Computed values

Within PBE, Nd2MgSiO6 (P21/c, No. 14) is found to have a compression modulus of 150 GPa.
Within PBE, Ti2CSb2 (P63/mmc, No. 194) is found to have a volume of 20.5 Å³ per atom.
RbFeCl4 (Amm2, No. 38) was studied in r²SCAN+U+rVV10, where its formation energy equals -1.43 eV/atom.
HfRe2 (Fd-3m, No. 227) was studied in r2SCAN, where its density equals 17.83 g/cc, its cohesive energy of the solid equals 7.54 eV/atom and its electronic DOS g(EF) equals 0.945 per eV per atom.
Within r2SCAN, CsAuGa (Cmce) is found to have a volume of 38.2 Å³ per atom.
CaLa3V4O12 (Pm, No. 6) was studied in r2SCAN, where its computed Eg equals 0.00 eV.
Within r²SCAN+U, RbCr2F6 (P212121, No. 19) is found to have a volume of 17.0 Å³ per atom.
Ti2VSi6 (Fddd, No. 70) was studied in r2SCAN, where its formation energy equals -0.50 eV/atom.
LaAuSb2 (P4/nmm) was studied in r²SCAN+rVV10, where its density equals 9.23 g/cc, its formation energy ΔEcp relative to the most competing phases equals 30 meV atom⁻¹, its cohesive energy of the solid equals 4.28 eV/atom and its electronic DOS g(EF) equals 0.24 per eV per atom.
Within r²SCAN+rVV10, TlLuTe2 (R-3m, No. 166) is found to have a compression modulus of 38 GPa.
NbOBrF2 (Cm, No. 8) was studied in r²SCAN+rVV10, where its magnetic moment equals 0.00 Bohr magnetons per atom.
Ba2AcBiO6 (Fm-3m, No. 225) was studied in HSE06, where its computed Eg equals 3.61 eV.
Cr2TaO6 (Pna21) was studied in r²SCAN+U+rVV10, where its formation energy equals -2.60 eV/atom.
Within r²SCAN+D4, rhombohedral YOCl is found to have a formation energy of -3.50 eV/atom. Experiment gives YOCl (P4/nmm) a formation enthalpy of -1005 kJ/mol, or -3.472 eV/atom (powder, 298 K, solution calorimetry in 4 N HCl).
V2CoB2 (Cmmm) was studied in PBE, where its magnetic moment equals 0.37 Bohr magnetons per atom.
FeSbAs (P2/m, No. 10) was studied in r2SCAN, where its magnetic moment equals 0.15 Bohr magnetons per atom.
Within r2SCAN, Na2CaHfF8 (I-4, No. 82) is found to have a magnetic moment of 0.00 Bohr magnetons per atom.
Within HSE06, Ag4BeF4 (F-43m) is found to have a magnetic moment of 0.00 Bohr magnetons per atom.
Within r2SCAN, Sr2SiH (P21/m, No. 11) is found to have a formation energy of -0.43 eV/atom.
LaPd2 (Fd-3m, No. 227) was studied in PBE, where its volume equals 20.4 Å³ per atom.
Within r2SCAN, TiVB4 (P6/mmm, No. 191) is found to have a modulus of elasticity in shear of 262.3 GPa and a modulus of elasticity in tension of 598 GPa.
Within r2SCAN, CsPtSn4 (I4/mcm, No. 140) is found to have a density of 6.81 g/cc, a formation energy ΔEcp relative to the most competing phases of 67 meV atom⁻¹, a cohesive energy of the solid of 3.54 eV/atom and an electronic DOS g(EF) of 0.50 per eV per atom.
Within HSE06, on r²SCAN's cells, scheelite-type AgReO4 is found to have a dE_g/d(ln V) (HSE06) of 5.83 eV and a rate of change of the HSE06 band gap with pressure of -120.7 meV per GPa.
Si (P2/m, No. 10) was studied in r2SCAN, where its computed minimum direct band gap equals 1.35 eV. When Si (diamond, Fd-3m) is measured, the smallest direct gap is 3.4 eV (approximate).
Li3AlN2 (Pn-3m, No. 224) was studied in r2SCAN, where its density equals 2.51 g/cc, its formation energy ΔEcp relative to the most competing phases equals 216 meV atom⁻¹ and its cohesive energy of the solid equals 3.76 eV/atom. Experimentally, Li3AlN2 (antifluorite type, Ia-3) has a density of 2.33 g/cm³.
Within HSE06, CuSbSe2 (Cmc21, No. 36) is found to have a computed Eg of 0.89 eV. Experiment gives CuSbSe2 (Pnma) an optical gap of 1.04 eV (taken as an indirect gap, at an unstated temperature, by diffuse reflectance, on a powder).
VWN2 (Pbcm) was studied in r2SCAN, where its modulus of elasticity in shear equals 187 GPa and its modulus of elasticity in tension equals 462 GPa.
Within HSE06, KVMoO6 (P-1, No. 2) is found to have a computed minimum direct band gap of 4.31 eV.
Zr2WRe3 (P63/mmc, No. 194) was studied in PBE, where its modulus of elasticity in shear equals 64.2 GPa and its modulus of elasticity in tension equals 177 GPa.
Within r2SCAN, CrO(OH)2 (P1, No. 1) is found to have a largest local moment of 1.75 μB, a net magnetization of 0.49 T and an E(lowest non-FM order) − E(FM) of 5 meV per magnetic atom.
Within the Hubbard-I limit (on PBEsol, with multiplets scaled as the lanthanides' are), UWC2 (Pnma) is found to have a valency of the f-element ion within the Hubbard-I approximation of 4 and an energy to transfer an electron from the valence band to the f shell (Hubbard-I) of 1.1 eV.
Within HSEsol, AgBr2 (C2/c) is found to have a computed minimum direct band gap of 0.56 eV, a density of 5.35 g/cc and a formation energy ΔEcp relative to the most competing phases of 67 meV atom⁻¹.